Calculated properties

compound	space group	system	theory	remark	result	lab value
ZrSn3S8	R-3m, rhombohedral	+3% biaxial strain in the (0001) plane, other dimensions held	GGA-PBE	-	calculated energy gap 0.62 eV	-
2H-CuInO2	P63/mmc, hexagonal	-1.6% biaxial strain in the (11-20) plane	PET-MAD-S 1.6+D3(BJ) (machine-learned potential)	-	V/N 13.3 A^3/atom	unstrained CuInO2 (R-3m): volume = 13.60 Å³/atom (diffraction)
MgZnO2	R3m, rhombohedral	-	GGA-PBEsol	-	V/N 11.9 A^3/atom	-
LaAl2Ge2	P-3m1, trigonal	+0.75% biaxial strain in the (0001) plane	PET-MAD-S 1.6 (machine-learned potential)	-	E_strained − E_unstrained 0.882 meV atom⁻¹; average in-plane normal stress (+ tensile, − compressive) 0.820 GPa	-
LaScO3	P2/m	-	SevenNet-0 (machine-learned potential)	without LO-TO splitting	maximum zone-center phonon frequency (no LO-TO splitting) 576 cm^-1	-
HfSiO4	I-4m2, tetragonal	-	MACE-MPA-0 (machine-learned potential)	-	V/N 11.5 A^3/atom	HfSiO4 (I41/amd): volume = 10.73 Å³/atom (diffraction)
ZrSi5C3Ge3	P3m1, trigonal	-	PET-OMat-S (machine-learned potential)	without LO-TO splitting	maximum zone-center phonon frequency (no LO-TO splitting) 832 cm^-1	-
Sn3C2Ge	P3m1, trigonal	-2.4% biaxial strain in the (0001) plane	GGA-PBEsol	-	out-of-plane strain normal to (0001) 2.458 %	-
HfPtSi	F-43m, cubic	-	HSE	-	calculated energy gap 1.67 eV	-
LiCuO2	C2/m, monoclinic	-	r²SCAN+rVV10	-	V/N 9.1 A^3/atom	-
La3Ti2N3O4	I-4m2, tetragonal	at 8 GPa	DFT-LDA	-	electron effective mass 0.37 mₑ	-
K2Te	P63/mmc	-	GGA-PBEsol	-	V/N 36.4 A^3/atom	K2Te (Fm-3m): volume = 46.50 Å³/atom (diffraction)